Calculated properties

Compound	Space group	System	Method	Remark	Result	experiment
AlPd₂Ca	Pmmn	-	PET-OMat-S (machine-learned potential)	-	volume per atom 20.5 Å³/atom	-
Li2SrSe2	P-3m1	-	PBEsol	-	effective mass of electrons 0.62 mₑ	-
Ba₄N₂HCl	R3̄m	-	MACE-MPA-0 (machine-learned potential)	-	volume per atom 26.6 Å³/atom	-
AlGa₂P₂N	Imm2	-	MACE-MPA-0 (machine-learned potential)	-	bulk modulus 96 GPa	-
FeIrSrB₂	I4̄m2	-	PBEsol	-	volume per atom 15.0 Å³/atom	-
lithium nitrate	R3̄c	-	PBEsol	-	lowest ω_opt(Γ) (< 0 if imaginary) 132.5 cm^-1	-
Ni₂LaP₂	I4/mmm	-	optB88-vdW	doubtful: it relaxed to a cell whose proportions differ from the given one's by over 8%	volume per atom 16.3 Å³/atom	volume 15.47 Å³/atom (diffraction)
SnCrO₂	P6₃/mmc	-	PBEsol+DMFT	-	largest long-lived d-shell local moment in the paramagnetic state 2.938 μ_B; max. instantaneous d moment 3.075 μ_B	-
B7NAs6	I-4m2	-	DD-RSH-CAM	-	calculated Eg (direct) 0.970 eV	-
Ba2Zn	C2/m	-	HSE06	-	density of states within about 0.4 eV of the Fermi energy 0.858 states/eV per atom	-
KNaS	P4/nmm	-	r2SCAN	-	unit cell dimension a 4.571 Å; c-axis lattice parameter 7.400 Å; density ρ 2.022 g/cm^3; nearest-neighbor distance averaged over all atoms 2.920 Å; mean interatomic distance between potassium and its 9 nearest neighbouring atoms 3.404 Å	-
Sr₃SeTe₂	P3̄m1	-	MACE-MPA-0 (machine-learned potential)	-	volume per atom 35.6 Å³/atom	-
wurtzite magnesium selenide	-	-4.5% biaxial strain in (101̄0), no Poisson relaxation	r2SCAN	-	E_strained − E_unstrained 39.31 meV per atom; half-trace of the in-plane stress tensor (compression negative) -5.767 GPa	-
uranium nitride bromide	P4/nmm	-	MGGAC	doubtful	calculated band gap 0.00 eV	-
Ag₃Y₂	I4/mmm	in the unit cell of Sc₂Ag₃	r2SCAN	-	c-axis resistivity scaling figure of merit (ρ0λ) 14.30 10⁻¹⁶ Ω m²	-
GaSc₂P	R3̄m	-	PET-MAD-S 1.6 (machine-learned potential)	-	bulk modulus 68 GPa	-
Cd₂ZnSSe₂	P3m1	-	PBEsol	-	formation energy per atom -0.47 eV per atom	-
TiNb5	P-6m2	-	HISS	-	density of states within about 0.4 eV of the Fermi energy 0.782 states/eV per atom; VRH shear modulus G 33.47 GPa; Young's modulus (Voigt–Reuss–Hill average) 94.09 GPa; maximum zone-centre phonon frequency ω_max of the modelled cell 310.2 cm^-1; Voigt-Reuss-Hill Poisson ratio ν_VRH 0.406	-
PbSnBa₂O₆	C2/m	under uniaxial strain of -1% in the [100] direction	DD-r2SCANH	-	calculated Eg (direct) 2.032 eV	-
Ti₅Sc	P6̄2m	-	HSE03	-	density of states within about 0.4 eV of the Fermi energy 0.758 states/eV per atom	-
AlCuSTe	I2₁2₁2₁	-	r2SCAN	doubtful	static dielectric constant 9.4	-
PtGaF6	C2/m	-	rVV10	-	formation energy per atom -1.85 eV per atom	-
Zr₈CN	Fm3̄m	-	r2SCAN	-	volume per atom 19.4 Å³/atom	-
Al₃RhIr₂Ru₃Ti₃	Imm2	-	HSE06	-	volume per atom 13.7 Å³/atom	-